DFT results

Within r²SCAN+rVV10, orthorhombic Na2FeSe2 (Ibam, orthorhombic) is found to have a volume of 22.6 Å³/atom. triclinic NaMn(CO3)2 (P-1, triclinic) was studied in r²SCAN+U, where its volume equals 10.4 Å³/atom. Within r2SCAN, tetragonal MgGa2Te4 (I-4, tetragonal) is found to have a volume of 32.7 Å³/atom. orthorhombic Cs2CaTa2O7 (Fmm2, orthorhombic) was studied in r2SCAN, where its volume equals 16.1 Å³/atom. Within r²SCANh, orthorhombic CsNaCdTe2 (Cccm, orthorhombic) is found to have a volume of 38.0 Å³/atom. trigonal Ti5BiSb4 (P-3m1, trigonal) was studied in r2SCAN, where its volume equals 22.4 Å³/atom. Within r2SCAN, Y2B7C (Pmc21) is found to have a volume of 9.8 Å³/atom. Within PBE, HfIr3 (P63/mmc) is found to have a volume of 15.7 Å³/atom. As measured, HfIr3 (Pm-3m) has a volume of 15.13 Å³/atom (diffraction).